First-principles data

[PBEsol] cadmium hafnate (R-3), on the lattice of ZnHfO3: electron effective mass m* = 0.46 m_0
[GLLB-SC] NbSe2Cl2, 2D form, +2% uniaxial strain in its plane, at right angles to a shortest lattice vector, other dimensions held: electron effective mass m* = 1.45 m_0
[OFR2] C15H7Cl2N4O2 (P2_1/c), at 2 GPa: electron effective mass m* = 0.75 m_0
[SG4] Li10Zn4O9 (P42/nmc), +1% biaxial strain in the (001) plane: electron effective mass m* = 0.49 m_0
[vdW-DF-cx] HgCd2S2Se (R3m) (remark: doubtful: the gap is so narrow that the bands may be inverted): electron effective mass m* = 0.04 m_0
[r2SCAN] KAu2P (I-42d), +0.75% biaxial strain in the (001) plane (remark: doubtful): electron effective mass m* = 0.20 m_0
[r2SCAN] FrLi3S2 (P-3m1): electron effective mass m* = 0.41 m_0
[LDA] HgZn3S4 (P3m1), +2% biaxial strain in the (0001) plane: electron effective mass m* = 0.10 m_0
[r2SCAN] MgHgZn2TeSe3 (Cm), +3% biaxial strain in the (001) plane, other dimensions held: electron effective mass m* = 0.11 m_0
[r²SCAN+D3(BJ)] C4H5N3Te (P-1) (remark: doubtful): electron effective mass m* = 1.79 m_0
[TASK] C2H18HgN2O12S2 (P-1), at 1 GPa: electron effective mass m* = 2.28 m_0
[PBEsol] chalcopyrite silver gallium sulfide: electron effective mass m* = 0.12 m_0
[LDA] zinc oxide (P3m1), +1.2% uniaxial strain along [11-20]: electron effective mass m* = 0.15 m_0; vs lab value: unstrained ZnO (P63mc): electron mass = 0.24 mₑ
[HSE06+D3] CIn4Cl6O (R3m): electron effective mass m* = 1.30 m_0
[LDA] Mg2Cd3S3Te2 (R3m) (remark: doubtful: the gap is so narrow that the bands may be inverted): electron effective mass m* = 0.11 m_0
[r²SCAN+D3(BJ)] orthorhombic bismuth sulfide, -3% uniaxial strain along [001], other dimensions held: electron effective mass m* = 0.59 m_0; vs lab value: Bi2S3 (Pnma): electron mass = 0.76 m_e (polycrystal, 3.4e+19 carriers per cm³, 295 K)